First-principles data

At the N12 level, Mg2C3 (C2/m) shows an atomic volume of 10.5 Å^3/atom.
At the DFT-PBEsol level, In$_{4}$AlP$_{4}$Sb (Imm2) shows an atomic volume of 25.9 Å^3/atom.
According to DFT-r2SCAN, K$_{4}$Mg$_{4}$As$_{2}$BiSb (I4mm) has an atomic volume of 29.7 Å^3/atom.
At the DFT-PBEsol level, PtRh$_{4}$Ni$_{3}$ (Pmm2) shows an atomic volume of 12.7 Å^3/atom.
At the DFT-r2SCAN level, Sc5ZrRu6 (Immm) shows an atomic volume of 16.4 Å^3/atom.
At the DFT-r2SCAN level, W3Mo (I4/mmm) shows an atomic volume of 15.8 Å^3/atom.
At the DFT-r2SCAN level, Ti$_{12}$Mo$_{2}$FeNi (Cmmm) shows an atomic volume of 15.8 Å^3/atom.
At the DFT-PBEsol level, FrLuS$_{2}$ (R$\bar{3}$m) shows an atomic volume of 27.4 Å^3/atom.
At the DFT-PBEsol level, Al$_{6}$PAs$_{5}$ (Cm) shows an atomic volume of 22.5 Å^3/atom.
At the DFT-PBEsol level, K$_{2}$MgZrSe$_{3}$S (Pm) shows an atomic volume of 24.8 Å^3/atom.
According to DFT-PBEsol, PrAu2In (Fm-3m) has an atomic volume of 21.4 Å^3/atom. As measured, it has a volume of 21.95 Å³/atom (diffraction).
According to N12, CuFeS$_{2}$ (I$\bar{4}$2d) (remark: not the ground state; doubtful) has an atomic volume of 16.0 Å^3/atom. Measurements on it find a volume of 18.22 Å³/atom (diffraction).
At the DFT-PBEsol level, Ta$_{2}$NbCN$_{2}$ (P3m1) shows an atomic volume of 10.8 Å^3/atom.
According to optB86b-vdW, TiTaNi$_{2}$Al$_{4}$ (Pmm2) has an atomic volume of 14.4 Å^3/atom.
According to r2SCAN+rVV10, Te2O3F2 (P-1) has an atomic volume of 14.2 Å^3/atom.
According to DFT-PBEsol, MgPb2S2Se (P3m1) has an atomic volume of 23.9 Å^3/atom.
At the DFT-r2SCAN level, WPt$_{4}$Cu$_{3}$ (I4/mmm) shows an atomic volume of 14.0 Å^3/atom.
According to PET-MAD-S 1.6 (machine-learned potential), Ba$_{3}$SrPo$_{4}$ (Pm$\bar{3}$m) has an atomic volume of 44.3 Å^3/atom.
According to DFT-r2SCAN, YZnSn$_{2}$ (P4/nmm) has an atomic volume of 23.2 Å^3/atom.
At the PET-OMat-S (machine-learned potential) level, Fe2Co4NiPd3 (P1) shows an atomic volume of 12.5 Å^3/atom.
At the DFT-r2SCAN level, Cd$_{2}$SnPbP$_{4}$ (I$\bar{4}$) shows an atomic volume of 26.3 Å^3/atom.
At the DFT-r2SCAN level, VMoSi (P$\bar{6}$2m) shows an atomic volume of 13.7 Å^3/atom.
According to MACE-MPA-0 (machine-learned potential), CoRu3Ag6Cu6 (Pm) has an atomic volume of 14.7 Å^3/atom.
At the DFT-PBEsol level, Cs2Y2S3Te (P3m1) shows an atomic volume of 30.0 Å^3/atom.